Calculated properties

When monoclinic LuGaO3 (space group Cm) is calculated with SevenNet-0 (machine-learned potential), the volume per atom is 17 A^3/atom. In experiments on unstrained Na2Zn2O3 (P21/c), the volume is 12.91 Å³/atom (diffraction). When monoclinic Na2Zn2O3 (space group P2_1/c) (ε_biax = -2.4% in the (100) plane) is calculated with r2SCAN meta-GGA, the volume per atom is 12 A^3/atom. When cubic CeOS (space group F-43m) is calculated with GGA-PBE, the volume per atom is 19 A^3/atom. We ran DFT-LDA on trigonal Rb2PtGe2 (space group P-3m1) and found that its volume per atom is 39 A^3/atom. We ran GGA-PBEsol on hexagonal Nb5P6 (space group P6_3/mcm) (ε_biax = -1.5% in the (0001) plane) and found that its volume per atom is 16 A^3/atom. We ran MACE-MPA-0 (machine-learned potential) on orthorhombic HfTi4N5 (space group Immm) and found that its volume per atom is 10 A^3/atom. In the lab, unstrained LaAlO3 (Pm-3m) shows a volume of 11.08 Å³/atom (diffraction). When cubic lanthanum aluminum oxide (ε_[111] = -1.5%, uniaxial) is calculated with GGA-PBE, the volume per atom is 11 A^3/atom. We ran GGA-PBE on monoclinic CoPdSi2 (space group P2_1/m) and found that its volume per atom is 13 A^3/atom.